Simulation summary

| crystal | space group | system | measured | functional | result |
|---|---|---|---|---|---|
| VGeSi | Fdd2 | uniaxial strain ε = +0.75% along [100] | - | PBEsol | volume 13.5 Å³/atom |
| NbW2ReSe8 | Pmm2 | on the lattice of NbW2ReS8 | - | LDA | calculated band gap 0.40 eV |
| CoPtNi4Cu2 | P3m1 | at 2.5 GPa | - | EAM (force field) | volume 11.4 Å³/atom |
| ferroelectric orthorhombic zirconium(IV) oxide | - | under biaxial strain of +1% in the (100) plane | - | PBE | longest distance from O to its first shell of neighbours 2.308 Å; strain normal to the (100) plane -0.673 % |
| Ti | Im-3m | - | - | PBE | density of states within about 0.2 eV of the Fermi level 2.453 states/eV per atom; mean Fermi velocity 2.850 10⁵ m/s; largest spin moment on one atom 0.000 μB |
| Mg3Pb5S7Se | R3m | under biaxial strain of +0.8% in the (0001) plane | - | optB88-vdW | calculated smallest direct gap 0.876 eV |
| intermetallic Gd2AuBi4 | P-4m2 | - | - | PW91 | calculated band gap 0.00 eV |
| Ag | Fm-3m | - | shear modulus 30 GPa (fcc), Young's modulus 82.7 GPa (fcc), C11 124 GPa (single crystal, 300 K), C12 93.67 GPa (300 K, adiabatic) | PBE | density of states within about 0.2 eV of the Fermi level 0.275 states/eV per atom; mean Fermi velocity 13.92 10⁵ m/s; shear modulus (Hill average) 27.20 GPa; Young's modulus (Hill average) 74.24 GPa; elastic constant C11 110.8 GPa; elastic constant C12 81.55 GPa |
| ScInGeS | P3m1 | - | - | LDA | volume 23.3 Å³/atom |
| intermetallic IrRhCu6 | P-6m2 | +2.4% biaxial strain parallel to (0001), zero out-of-plane strain | - | PBEsol | mean distance to the nearest neighbour 2.585 Å; shortest distance from Cu to its first shell of neighbours 2.581 Å; longest distance from Cu to its first shell of neighbours 2.680 Å |
| MgCdHgSe3 | P3m1 | - | - | r2SCAN+SOC | energy of formation -0.83 eV/atom |
| Sr2Au2SiGe | Pmm2 | lattice fixed to that of Sr2Cu2SiGe | - | PBEsol | mean distance to the nearest neighbour 2.655 Å; mean distance from the Au site to its 3 nearest neighbours 2.369 Å |
| Cd3B2Ge3C2 | P-6m2 | - | - | SCAN | density of states within about 0.2 eV of the Fermi level 0.321 states/eV per atom |
| lithium metagallate (LiGaO2) | Pna21 | uniaxial strain ε = -1% along [010] | - | PBEsol | hole mass (harmonic mean over directions) 1.058 m_e; energy relative to the unstrained cell 0.432 meV/atom; uniaxial stress, positive in tension -1.056 GPa |
| beta-YPS | C2/m | - | - | PBE | shortest distance from O to its first shell of neighbours 1.640 Å; longest distance from O to its first shell of neighbours 1.649 Å |
| yttrium oxide iodide (YOI) | P4/nmm | lattice fixed to that of LaOI | - | HSE06 | calculated smallest direct gap 4.235 eV |